Computed values

hexagonal-diamond germanium | GFN1-xTB (tight binding) (remark: without LO-TO splitting) | highest zone-center phonon frequency: 231 cm⁻¹ [measured: highest zone-centre phonon 299 cm⁻¹ (4-layer polytype, powder, Raman)]
Co3ZnC in Pm-3m | DFT (r2SCAN) | calculated band gap: 0.0 eV
V4Ni4GaSi3 in P-43m | MACE-MPA-0 (machine-learned potential) | formation energy: -0.3 eV per atom
tantalum(V) oxide in Cmmm, P2/m starting geometry | PBE0@PBE | calculated smallest direct gap: 5.189 eV [measured: Ta2O5 (Amm2): band gap 4.0 eV (powder, diffuse reflectance)]
Au2Ga3AlP6 in Cm | PBE+D3 (remark: doubtful: it includes the strain energy of another functional's geometry) | formation energy: -0.2 eV per atom
Sn4SSeTe2 in Pm | GW (G0W0@PBE) | calculated smallest direct gap: 1.177 eV
Sc2GaAlN4 in R3m, pressure: 3 GPa | DFT-PBE | change in volume: -1.383 %
CoAgAl2 in P4/mmm, on the lattice of CoCuAl2 | r²SCAN+rVV10 | density of states within about 0.2 eV of the Fermi level: 0.229 states/eV per atom | mean Fermi velocity: 8.914 10⁵ m/s | spin polarisation near the Fermi level: 8.93 % | largest spin moment on one atom: 0.746 μB
HZO in R-3m | DFT-PBEsol | hole mass (harmonic mean over directions): 0.704 m_e
In5BN4P2 in P3m1, +1% equibiaxial strain in (0001) | DFT-PBEsol | volume: 17 Å³ per atom
MgZnO2 in P3m1 | DFT-PBEsol | hole mass (harmonic mean over directions): 1.016 m_e
Sc2F3Cl3 in P-6m2, lattice fixed to that of Lu2F3Cl3 | DFT-PBEsol (remark: doubtful) | hole mass (harmonic mean over directions): 2.219 m_e
PdAgSn8 in C222 | PET-OMat-S (machine-learned potential) | shear modulus (Hill average): 11.78 GPa | Young's modulus (Hill average): 32.52 GPa
FeCr2BiO8 in P-3m1 | PBE+U | largest spin moment on one atom: 3.720 μB
zinc silicon nitride in R3m | PBE+D3(BJ) | volume: 11 Å³ per atom
AlBAs2 in P3m1 | PBE+D3(BJ) | density of states within about 0.4 eV of the Fermi level: 0.287 states/eV per atom
Ge3Si3N8 in R3, +2% biaxial strain in the (10-10) plane | DFT-PBEsol | volume: 11 Å³ per atom
SnCSi2O8 in C2, -0.75% biaxial strain in the (001) plane | DFT-PBE | energy relative to the unstrained cell: 0.492 meV/atom | mean in-plane stress, positive in tension: -0.475 GPa
lithium bismuthate in R-3c | DFT-PBEsol | volume: 12 Å³ per atom
Pb2HfTiO6 in P4/mmm | DFT (r2SCAN) | formation energy: -2.7 eV per atom
MnFe in P4/mmm, +0.8% uniaxial deformation along [001] | DFT-PBE (remark: doubtful) | calculated band gap: 0.0 eV
CdSnGe2O4 in Cm | DFT (LDA) | hole mass (harmonic mean over directions): 1.169 m_e
In3GaTe2Se2 in P3m1, -1% uniaxial strain along [1-100] | PBE+D3(BJ) | volume: 31 Å³ per atom
SbGaAs2 in P3m1 | DFT (LDA) | formation energy: 0.1 eV per atom
TeMoO6 in Pmm2, lattice fixed to that of WMoO6 | DFT-PBEsol | mean distance to the nearest neighbour: 1.853 Å | mean distance from the Te site to its 5 nearest neighbours: 1.905 Å
PbBr2 in P42/mnm, +1% biaxial strain in the (001) plane, other dimensions held | DFT-PBEsol | hole mass (harmonic mean over directions): 0.970 m_e | energy relative to the unstrained cell: 1.291 meV/atom | mean in-plane stress, positive in tension: 0.589 GPa
antimony tritelluride in R-3m | PBE+D3(BJ) | lattice constant a: 4.274 Å | lattice constant c: 29.82 Å | density: 6.613 g/cm³ | mean distance to the nearest neighbour: 3.035 Å [measured: a = 4.267, c = 30.468 Å (rhombohedral layered tetradymite type, 300 K, hexagonal setting, powder XRD), density 6.44 g/cm³ (tetradymite)]
Ta4NbCr3C4 in Pm, +1.8% shear strain between [001] and [010] | rev-vdW-DF2 | density of states within about 0.4 eV of the Fermi level: 0.568 states/eV per atom
Ga2B2N3As in Pmm2 | r²SCAN+rVV10 (remark: doubtful) | hole mass (harmonic mean over directions): 1.407 m_e
InGaAlSb3 in Imm2, (100) in-plane biaxial strain of +2%, no out-of-plane cell relaxation | DFT-PBEsol | energy relative to the unstrained cell: 8.365 meV/atom | mean in-plane stress, positive in tension: 2.110 GPa
Pb2HfSnO6 in P4/mmm, pressure: 5 GPa | MACE-MPA-0 (machine-learned potential) | volume: 14 Å³ per atom
Cd2SSe in R3m, (0001) in-plane biaxial strain of +3%, no out-of-plane cell relaxation | Stillinger-Weber (force field) | energy relative to the unstrained cell: 19.90 meV/atom | mean in-plane stress, positive in tension: 3.839 GPa